First-principles data

HSE06 hybrid DFT run on orthorhombic ZrNb₃C₄ (space group Cmmm, #65) finished: density of states within about 0.2 eV of the Fermi level = 0.282 states/eV per atom
DFT (PBEsol) run on tetragonal Ta₃W₂Mo (space group P4/mmm, #123) finished: density of states within about 0.2 eV of the Fermi level = 0.706 states/eV per atom, shear modulus (Hill average) = 80.81 GPa, Young's modulus (Hill average) = 219.5 GPa, elastic constant C11 = 388.5 GPa, elastic constant C12 = 194.8 GPa, elastic constant C13 = 190.9 GPa
DFT (PBEsol) run on vacancy-ordered double perovskite Rb₂WCl₆ (space group Fm-3m, #225) finished: density of states within about 0.2 eV of the Fermi level = 1.166 states/eV per atom, shear modulus (Hill average) = 7.73 GPa, Young's modulus (Hill average) = 19.77 GPa, elastic constant C11 = 22.34 GPa, elastic constant C12 = 11.09 GPa, elastic constant C44 = 9.57 GPa
r²SCAN-L run on tetragonal Ba₃Ca (space group P4/mmm, #123) (remark: doubtful: the average over energy may be far from the value at the Fermi level itself, and can even change the other way) finished: density of states within about 0.2 eV of the Fermi level = 1.553 states/eV per atom
r²SCAN+rVV10 run on cubic nickel disilicide (space group Fm-3m, #225) finished: density of states within about 0.2 eV of the Fermi level = 0.272 states/eV per atom, mean Fermi velocity = 6.595 10⁵ m/s, Drude plasma energy (mean over directions) = 5.297 eV, resistivity times mean free path, ρλ (mean over directions) = 13.97 10⁻¹⁶ Ω m²; vs lab value: plasma energy 4.6 eV
r²SCAN+rVV10 run on cubic Hf₄O (space group Pm-3m, #221) finished: density of states within about 0.2 eV of the Fermi level = 0.636 states/eV per atom
HSE06 hybrid DFT run on YAg2 (space group I4/mmm) finished: density of states within about 0.2 eV of the Fermi level = 0.333 states/eV per atom, mean Fermi velocity = 6.697 10⁵ m/s
TM run on tetragonal Pt₅InAl₄ (space group P4/mmm, #123), using the Rh₅InAl₄ cell parameters finished: density of states within about 0.2 eV of the Fermi level = 0.307 states/eV per atom
vdW-DF2 run on RhZn2In (space group I-4m2) finished: density of states within about 0.2 eV of the Fermi level = 0.361 states/eV per atom, mean Fermi velocity = 6.078 10⁵ m/s
MS1 run on tetragonal YCuRh₂C (space group P4/mmm, #123) finished: density of states within about 0.2 eV of the Fermi level = 0.540 states/eV per atom
LDA+SOC run on FePdPt2 (space group P4/mmm), +0.75% uniaxial strain along [110] finished: density of states within about 0.2 eV of the Fermi level = 1.210 states/eV per atom, largest spin moment on one atom = 3.067 μB, largest orbital moment on one atom, in size = 0.089 μB
DFT (PBEsol) run on trigonal GeSiC (space group P3m1, #156), at 1.5 gigapascals finished: density of states within about 0.2 eV of the Fermi level = 0.208 states/eV per atom, Drude plasma energy (mean over directions) = 4.806 eV, Drude plasma energy (in the basal plane) = 5.035 eV, Drude plasma energy (along c) = 4.312 eV, resistivity times mean free path, ρλ (mean over directions) = 17.01 10⁻¹⁶ Ω m², resistivity times mean free path, ρλ (in the basal plane) = 16.15 10⁻¹⁶ Ω m²